Simulation summary

Formula & Space group & System & Functional & Remark & Result & observed \\
\hline
Y2CuAu & Fm-3m & on the lattice of Y2CuGa & PBEsol & - & N(E) within ~0.2 eV of E$_F$ 0.562 states/eV per atom; avg. Fermi velocity v$_F$ 4.339 10⁵ m/s & - \\
tetragonal WRu$_2$Ni & I4/mmm, No. 139 & - & PBEsol & without LO-TO splitting & highest-frequency Γ mode without LO–TO splitting 216 cm⁻¹ & - \\
trigonal MoTiSiC$_3$ & P3m1, No. 156 & - & PBEsol & doubtful: the cell is unstable against strain in DFT & c$_{11}$ 315.8 GPa; c$_{12}$ 161.2 GPa; c$_{13}$ 127.6 GPa; c$_{33}$ 386.8 GPa; c$_{44}$ -19.41 GPa & - \\
orthorhombic TiPt$_4$Al & Cmmm, No. 65 & cell parameters taken from TiCu$_4$Al & r²SCAN & - & min. optical phonon freq. at Γ (imag. as negative) -97.79 cm⁻¹ & - \\
tetragonal MgZnO$_2$ & I4$_1$/amd, No. 141 & uniaxial [001] strain of -0.8% & HSE06 & - & theoretical E$_{gap}$ 3.8 eV & MgZnO2 (alloy, P63mc): band gap 4.5 eV (film) \\
tetragonal Ba$_2$AuAl$_7$ & P$\bar{4}$m2, No. 115 & - & HSE06 & - & N(E) within ~0.2 eV of E$_F$ 0.302 states/eV per atom & - \\
hexagonal BaSrMg$_4$Ag$_6$ & P6/mmm, No. 191 & +3% biaxial strain parallel to (10$\bar{1}$0) & PET-OMAD-S (machine-learned potential) & - & atomic volume 23 A^3/atom & - \\
orthorhombic SnGeSi & Imm2, No. 44 & - & LDA & - & min. optical phonon freq. at Γ (imag. as negative) 55.81 cm⁻¹ & - \\
cubic MgZrCuAg & F$\bar{4}$3m, No. 216 & - & r²SCAN & - & resistivity ρ at 300 K 19 micro-ohm cm & - \\
monoclinic In$_3$Ga$_3$Sb$_2$P$_4$ & Cm, No. 8 & -0.8% biaxial strain parallel to (001) & r²SCAN & - & min. optical phonon freq. at Γ (imag. as negative) 33.53 cm⁻¹ & - \\
Pt4AgTiCu4 & Pmmm & -1.5% biaxial strain in the (100) plane & PBEsol & - & min. optical phonon freq. at Γ (imag. as negative) 45.98 cm⁻¹ & - \\
trigonal HfSn$_3$SSe$_7$ & P3m1, No. 156 & ε$_{biax}$ = +2.4% in the (0001) plane, all other strains zero & r2SCAN+D3(BJ) & without LO-TO splitting & highest-frequency Γ mode without LO–TO splitting 302 cm⁻¹ & - \\
Cu2CdGeS2Te2 & C2 & - & HSE06 & - & a-axis length 12.54 Å; lattice constant b 5.853 Å; length of lattice vector c 5.861 Å; mass density 5.423 g/cm3; mean NN distance 2.403 Å; ∠(a, c) of the conventional cell 116.0 ° & - \\
rhombohedral MgSiF$_6$ & R$\bar{3}$, No. 148 & - & SevenNet-0 (machine-learned potential) & - & atomic volume 12 A^3/atom & - \\
trigonal Mg$_2$Zn$_2$SSe$_3$ & P3m1, No. 156 & - & PBEsol & - & min. optical phonon freq. at Γ (imag. as negative) 36.59 cm⁻¹ & - \\
Cs2RbK3At6 & Cm & - & r²SCAN & - & electron effective mass 0.29 mₑ & - \\